DFT results

| compound | space group | system | measured | theory | result |
|---|---|---|---|---|---|
| monoclinic La2CrO6 | C2/c | - | band gap 2.39 eV (powder, diffuse reflectance absorption edge) | HSE | calculated direct gap E_g^dir 3.31 eV |
| monoclinic LaBiF6 | Pm | - | - | a learned potential, harmonic, on a structure that the potential relaxed and DFT didn't | lowest Γ-point optical phonon frequency from a machine-learned potential (negative if imaginary) 50 cm-1; highest zone-centre mode wavenumber from an ML force field neglecting LO/TO splitting 464 cm-1; lowest vibrational wavenumber among modes that double the unit cell (machine-learned force field, negative when imaginary) -35 cm-1; most negative phonon frequency (MLIP, 0 if no imaginary modes) -35 cm-1; MLIP maximum phonon frequency 500 cm-1 |
| hexagonal LiRh6P4 | P-6m2 | - | - | r²SCAN | formation energy per atom -0.82 eV atom⁻¹ |
| trigonal Mg6Ta2CdC | P-3m1 | wavelength: 532, thickness: 10 | - | PBEsol, for the best-conducting or the mean polarisation | lowest plasmon energy ħω_p (highest-conductivity or averaged polarization) 13.03 eV |
| pyrite copper disulfide | - | - | - | r²SCAN | net magnetization 0.00 μ_B/atom |
| Pb5Re2O12 | P-1 | - | - | r²SCAN+rVV10 | static k value 15.5 |
| kalicinite (potassium bicarbonate) | - | - | formation enthalpy -229.3 kcal/mol, or -1.657 eV/atom (298 K) | r²SCAN+rVV10 | formation energy per atom -1.66 eV atom⁻¹ |
| ScOBr | Pmmn | - | - | r²SCAN, of the electrons alone, at long wavelengths | birefringence Δn 0.214; index of refraction 1.955 |